Simulation summary

Formula & Symmetry & Case & Method & Remark & Calculated energy gap [eV] & experiment \\
\hline
rock salt barium oxide & Fm-3m, No. 225 & - & HSE06 & - & 3.36 & band gap = 3.98 eV (NaCl structure, 2 K, direct, at X) \\
Al$_2$TaNbN$_4$O$_2$ & P1, No. 1 & +1% equibiaxial strain in (001) & HSE06@PBE & - & 4.25 & - \\
AlAsO4 & P3121 & - & r2SCAN & - & 4.46 & - \\
D8₈ Mn$_5$Si$_3$ & - & - & WC & - & 0.00 & band gap = 0 eV (metallic, no gap) \\
Ge4SSe3 & Pm & - & GW (G0W0@PBEsol) & - & 1.03 & GeS0.25Se0.75 (alloy, Pnma): band gap = 1.27 eV (nanostructure, diffuse reflectance) \\
wurtzite indium phosphide & - & [0001] axis strained uniaxially by +2% & WC & - & 0.36 & InP (P63mc): band gap = 1.42 eV (nanostructure, 300 K, photoluminescence) \\
tetragonal NbHfSr2O6 & P4/mmm & at 3 GPa & r²SCAN+D3(BJ)-ATM & - & 0.00 & - \\
Ge$_8$SSe$_7$ & Cm, No. 8 & [010] axis strained uniaxially by -2.25% & GLLB-SC & - & 1.42 & - \\
paraelectric lithium niobate & - & [1-100] axis strained uniaxially by +1% & HSE06@PBE & - & 4.52 & unstrained LiNbO3 (R3c): optical gap = 3.8 eV (optical absorption) \\
PbSi$_7$C$_8$ & P3m1, No. 156 & - & PBEsol & doubtful: the gap is so narrow that the bands may be crossed or inverted & 0.04 & - \\
AlBN$_2$ & P-6m2, No. 187 & - & HSE06 & - & 3.63 & - \\
BaHg2Si2Te7 & Pc & - & HSE06@PBE & doubtful: the gap is so narrow that the bands may be crossed or inverted & 0.05 & - \\
Sn$_2$SiGeO$_8$ & P1, No. 1 & +1.6% equibiaxial strain in (010) & PBE0 & - & 4.97 & - \\
zinc blende ZnTe & - & - & GW (G0W0@PBE) & - & 1.74 & band gap = 2.39 eV (2 K) \\
aluminum tantalate & I-4m2, No. 119 & (001) plane strained biaxially by -3%, remaining dimensions unchanged & PBE0@PBE & - & 4.72 & - \\
HfSi$_4$C$_5$ & I-4, No. 82 & - & HSE06@PBE & - & 2.58 & - \\